| compound | symmetry | case | measured | theory | remark | result |
|---|---|---|---|---|---|---|
| A15 SiV₃ | Pm-3n, cubic | +1.6% [111] uniaxial strain | unstrained SiV3 (Pm-3n): volume 13.03 Å³/atom (diffraction) | rev-vdW-DF2 | - | volume per atom 12.9 Å^3/atom |
| In4GeBi2S | I-42m | - | - | mBEEF | - | formation energy per atom -0.13 eV/atom |
| InAl3Sb2As2 | P3m1 | - | - | PET-MAD-S 1.6 (machine-learned potential) | - | compression modulus 57 GPa |
| Ge₃Ni₂Sn | Pn-3m, cubic | - | - | DFT (LDA) | - | ΔE_mix vs. Fm-3m NiSn₂ and Fm-3m NiGe₂ 45.72 meV per atom |
| BGaP₂ | R3m, rhombohedral | - | - | PBEsol on HSE06 bands + SOC | - | electron mobility averaged over all directions at room temperature 541.4 cm² V⁻¹ s⁻¹; 300 K electron mobility parallel to the basal plane 508.7 cm² V⁻¹ s⁻¹; c-axis electron mobility at room temperature 606.8 cm² V⁻¹ s⁻¹; longitudinal electron mobility (parallel to stress, 300 K) 508.7 cm² V⁻¹ s⁻¹; average electron mobility perpendicular to the stress at room temperature 557.8 cm² V⁻¹ s⁻¹; directionally averaged hole mobility at room temperature 646.3 cm² V⁻¹ s⁻¹ |
| AlCdMgPt₂ | I-4m2, tetragonal | - | - | DFT-PBEsol | - | lowest zone-center optical phonon frequency (negative if imaginary) 71.26 cm⁻¹ |
| B8 MgTe | - | +3% shear, axes [1-100] and [11-20] | - | DFT (r2SCAN) | - | strain-induced change in total energy 1.771 meV per atom; shearing stress 0.719 GPa |
| orthorhombic perovskite KNbO₃ | - | - | - | SOGGA11-X | - | calculated band gap 5.52 eV |
| Co₃GaIn₂Sc₆ | Cmmm, orthorhombic | - | - | DFT (LDA) | - | calculated band gap 0.00 eV |
| NiPTe | P3m1, trigonal | - | - | hybrid DFT (HSE06) | doubtful: it includes the strain energy of another functional's geometry | formation energy per atom -0.11 eV/atom |
| CuO | P4₂/mmc, tetragonal | in the unit cell of PdO | - | r²SCAN+rVV10 | - | calculated band gap 0.00 eV |
| FeInMn₂ | P4/mmm, tetragonal | - | - | MACE-MPA-0 (machine-learned potential) | doubtful: it relaxed to a cell whose proportions differ from the given one's by over 8% | lowest zone-center optical phonon frequency (negative if imaginary) 112.5 cm⁻¹ |
| BaCoCu₂O₄ | P4/mmm, tetragonal | - | - | DFT-PBEsol | - | volume per atom 14.4 Å^3/atom |
| GePbSe₂Sn₂Te₂ | Pm, monoclinic | biaxially strained by +0.8% in the (001) plane | - | r²SCAN+rVV10 | - | a-axis length 4.711 angstrom; unit-cell parameter b 4.281 angstrom; unit-cell edge length c 11.75 angstrom; calculated density 6.519 g cm⁻³; average nearest-neighbor distance ⟨d_NN⟩ 2.761 angstrom; shortest Te–X distance (X in the first shell) 2.717 angstrom |
| BaBrLuO₆ | P312, trigonal | - | - | DFT (r2SCAN) | - | formation energy per atom -1.57 eV/atom |
| Ca₄SeTe₃ | Cmmm, orthorhombic | - | - | CAM-B3LYP | - | volume per atom 31.2 Å^3/atom |